First-principles data

NiCoSi in F-43m was studied in MS2, where its volume equals 12.3 Å³/atom. Cu2Se4SrTi in #40 was studied in DFT (PBE), where its volume equals 24.6 Å³/atom. Within MACE-MPA-0 (machine-learned potential), CrVO4-type FeO4V is found to have a volume of 12.7 Å³/atom. Experimentally, it has a volume of 11.86 Å³/atom (diffraction). Within SevenNet-0 (machine-learned potential), Ba2O6SnTi in #123 ((110) biaxial strain, ε = +1.5%) is found to have a volume of 14.2 Å³/atom. Cd2Se3Sn in #139 was studied in PET-OMAD-S (machine-learned potential), where its volume equals 23.6 Å³/atom. Within TPSS, Al2NP in #160 is found to have a volume of 15.1 Å³/atom. Within PET-OMat-S (machine-learned potential), FeNi3 in #12 is found to have a volume of 10.5 Å³/atom. As measured, FeNi3 (Pm-3m) has a volume of 11.14 Å³/atom (diffraction). Within DFT (PBEsol), O4ScTa in #4 ((100) biaxial strain, ε = +4.5%) is found to have a volume of 11.4 Å³/atom. Within MACE-MPA-0+D3(BJ) (machine-learned potential), GaInO3 II (under uniaxial strain of -1.5% in the [0001] direction) is found to have a volume of 11.7 Å³/atom. As measured, unstrained GaInO3 (P63/mmc) has a volume of 11.42 Å³/atom (diffraction). O10Sr4Ti3 in #139 (under uniaxial strain of -0.8% in the [100] direction) was studied in PET-OMat-S (machine-learned potential), where its volume equals 12.9 Å³/atom. KCrS2 in R-3m (-1.2% biaxial strain in the (0001) plane) was studied in DFT (PBEsol), where its volume equals 19.3 Å³/atom. Experimentally, unstrained KCrS2 (R-3m) has a volume of 19.99 Å³/atom (diffraction). N3NbTaV in #156 was studied in r2SCAN meta-GGA, where its volume equals 10.1 Å³/atom.